crystal & symmetry & case & method & remark & result & observed \\
\hline
ordered Sr0.5Ca0.5O & No. 164 & ordered P-3m1 structure with 12% unlike-atom pairs & HSE06 hybrid DFT & - & total energy minus that of the P-3m1 configuration in which 25% of pairs are unlike 0.510 meV per atom & - \\
Ni4AgGa & Cmmm & - & r2SCAN meta-GGA & - & D(E) averaged from about 0.2 eV below to about 0.2 eV above E_F 1.196 states/eV per atom & - \\
Sn3Si6C & No. 44 & - & r2SCAN meta-GGA & - & lattice parameter along the a axis 3.906 Å; unit-cell parameter b 3.928 Å; lattice constant c 28.35 Å; theoretical density 4.097 g/cc; mean nearest-neighbour (NN) spacing 2.344 Å & - \\
Zn3CrO6 & No. 146 & - & r2SCAN meta-GGA & - & formation energy from the elements -1.54 eV/atom & - \\
HfZrTi2Si8 & No. 6 & ε_biax = -1.6% in the (100) plane & SevenNet-l3i5 (machine-learned potential) & - & ΔE vs. the undeformed cell 4.613 meV per atom; average in-plane stress (tensile positive) -2.964 GPa & - \\
C13H10N4O5 & No. 5 & under 1 GPa pressure & DFT-LDA & - & theoretical bandgap 1.74 eV & - \\
C4H2N2O4 & No. 14 & under 4.5 GPa pressure & rVV10 & - & volume 8.6 Å^3/atom & C4H2N2O4 (P21/c) at ambient pressure: volume = 10.12 Å³/atom (293 K, diffraction) \\
YLuH2O2S2 & No. 6 & ε_biax = +2.4% in the (001) plane & DFT (PBEsol) & - & volume 15.0 Å^3/atom & - \\
Y4IrS3 & No. 65 & - & rSCAN & - & D(E) averaged from about 0.2 eV below to about 0.2 eV above E_F 0.624 states/eV per atom & - \\
HfSe2 & No. 29 & - & DFT-LDA & doubtful: it includes the strain energy of another functional's geometry & formation energy from the elements -1.21 eV/atom & - \\
NiAs-type IrSn & - & under 3 GPa pressure & SG4 & - & volume 18.8 Å^3/atom & IrSn (P63/mmc) at ambient pressure: volume = 19.05 Å³/atom (diffraction) \\
ZrNbN & P4/nmm & - & DFT (PBEsol) & - & incompressibility 215 GPa & - \\